Simulation summary

| formula | symmetry | system | functional | remark | result | experiment |
|---|---|---|---|---|---|---|
| β-TaNO | P21/c, #14 | P_N center, 6.25% P | PBEsol | doubtful: the cell isn't fully relaxed | theoretical widest gap near the Fermi level 1.124 eV; theoretical gap between filled and empty levels 1.124 eV | undoped TaNO (P21/c): band gap = 2.5 eV |
| scheelite-type MoCaO4 | - | Lu_Mo center, 12.5% Lu | PBEsol | - | theoretical widest gap near the Fermi level 2.574 eV; theoretical gap between filled and empty levels 0.346 eV | undoped MoCaO4 (tetragonal scheelite, I41/a): band gap = 3.79 eV (powder, UV-vis diffuse reflectance) |
| ZrLa2O5 | Cmcm, #63 | Y_La center, 1 in 8 | PBEsol | - | theoretical widest gap near the Fermi level 3.662 eV; theoretical gap between filled and empty levels 3.662 eV | - |
| AlN | F-43m, #216 | Zr_Al center, 1 in 27 | CAM-B3LYP | - | theoretical widest gap near the Fermi level 6.086 eV; theoretical gap between filled and empty levels 0.000 eV | undoped AlN (zincblende, F-43m): band gap = 5.4 eV (0 K) |
| CsHg2InTe4 | I222 | neutral Cs vacancy, 32-atom cell | HSE06 | doubtful: the k-mesh, or the interpolation on it, may be too coarse | theoretical widest gap near the Fermi level 1.897 eV; theoretical gap between filled and empty levels 0.116 eV | - |
| Ni2SiO4 | Fd-3m | Ti substituting for Si, 1 in 4 | r²SCAN | - | theoretical widest gap near the Fermi level 2.296 eV; theoretical gap between filled and empty levels 2.296 eV | - |
| Cs2PoBr6 | Fm-3m, #225 | - | HSE06 | - | theoretical widest gap near the Fermi level 3.479 eV; theoretical gap between filled and empty levels 3.479 eV | - |
| MgTiSiO5 | P1 | Cu substituting for Mg (site 2 of 2), 1 in 4 | HSE06 | doubtful | theoretical widest gap near the Fermi level 3.885 eV | - |
| Al2Ga2PAs3 | Amm2, #38 | - | r2SCAN0 | - | theoretical widest gap near the Fermi level 2.790 eV; theoretical gap between filled and empty levels 2.790 eV | - |
| monoclinic Gd2O3 | C2/m | Ce substituting for Gd (site 2 of 3), 1 in 12 | B3PW91 | - | theoretical widest gap near the Fermi level 3.092 eV; net spin moment of the cell 78 μB; largest spin moment on one atom 6.839 μB | Gd2O3 (C2/m): optical gap = 5.1 eV (roughly, at an unstated temperature, by electron energy-loss spectroscopy, on a thinned polycrystal) |
| W2Mo3Se10 | - | P substituting for Se (site 2 of 5) in a sheet, 1 in 20 | r²SCAN | - | theoretical widest gap near the Fermi level 1.015 eV; theoretical gap between filled and empty levels 0.146 eV | - |
| SnSiGe2 | C222 | - | DD-RSH-CAM | - | theoretical widest gap near the Fermi level 0.712 eV; theoretical gap between filled and empty levels 0.712 eV | - |
| In7P2Sb5 | P1, #1 | - | HSE06 | - | theoretical widest gap near the Fermi level 0.258 eV; theoretical gap between filled and empty levels 0.258 eV | - |
| ordered Sc0.625Al0.375N | P4mm, #99 | V_Sc^{0} center (site 3 of 4), 32-atom cell | PBEsol | - | theoretical widest gap near the Fermi level 0.286 eV; theoretical gap between filled and empty levels 0.000 eV | - |
| TiSnF6 | C2/c, #15 | H_i^{0} center, 48-atom cell | HSE12s | - | theoretical widest gap near the Fermi level 2.701 eV; theoretical gap between filled and empty levels 0.056 eV; net spin moment of the cell 1 μB; largest spin moment on one atom 0.393 μB | - |
| CdCu2O4 | I41/a, #88 | Al_Cd center, 1 in 4 | r2SCAN+SOC | - | theoretical widest gap near the Fermi level 0.607 eV; theoretical gap between filled and empty levels 0.000 eV | - |
| Nb2TiZnO8 | P2, #3 | V_Nb^{0} center (4-fold site), 24-atom cell | DD-RSH-CAM | doubtful | theoretical widest gap near the Fermi level 2.263 eV | - |
| Tl2CuAsO4 | P21 | P substituting for As, 1 in 4 | CAM-B3LYP | - | theoretical widest gap near the Fermi level 6.157 eV; theoretical gap between filled and empty levels 6.157 eV | - |
| Y3In3ZrTe8 | R-3m | - | HISS | - | theoretical widest gap near the Fermi level 0.268 eV; theoretical gap between filled and empty levels 0.268 eV | - |
| Al3In3Y2N8 | P-4, #81 | In_Al^{0} center (site 1 of 2), 32-atom cell | LDA | - | theoretical widest gap near the Fermi level 1.151 eV; theoretical gap between filled and empty levels 1.151 eV | - |
| TaCa2Na3O6 | Fddd, #70 | S_O center (site 1 of 2), 1 in 12 | HSE06 | - | theoretical widest gap near the Fermi level 4.668 eV; theoretical gap between filled and empty levels 4.668 eV | - |
| ilmenite-type TiZnO3 | - | Ge_Ti center, 1 in 8 | r2SCAN+D3(BJ)-ATM | - | theoretical widest gap near the Fermi level 3.465 eV; theoretical gap between filled and empty levels 3.465 eV | undoped TiZnO3 (R-3): band gap = 3.1 eV |
| In3GaSe4 | P1 | neutral Se vacancy (site 2 of 8), 32-atom cell | B1WC | - | theoretical widest gap near the Fermi level 1.110 eV; theoretical gap between filled and empty levels 1.110 eV | - |
| MgSrC2O6 | R-3, #148 | Si_C center, 1 in 8 | DSH | - | theoretical widest gap near the Fermi level 9.190 eV; theoretical gap between filled and empty levels 9.190 eV | - |